Compound; Symmetry; Case; Theory; Remark; V/N [Å3/atom]; experiment
MoRu5; Cmmm, #65; -2% (001) biaxial strain; PBEsol; -; 13; -
Ba3NiRu2Ir3As6; F222, #22; +2.4% (100) biaxial strain; PBEsol; -; 21; -
CuScF4; P-43m; at 4 GPa; LDA; -; 14; -
anatase titanium(IV) oxide; -; -; rev-vdW-DF2; -; 12; volume = 11.36 Å³/atom (diffraction)
ScNb3Co8; R3m; -; PBEsol; -; 12; -
CaAgTe2; P4/mmm, #123; -; TPSS; -; 29; -
Ta5C6; Cmmm, #65; -; r2SCAN; doubtful: the cells may differ in a second way, such as a distortion that only some of them made, so their differences needn't come from the stated change; 12; -
RuCo5; P-62m, #189; -; r2SCAN; -; 11; -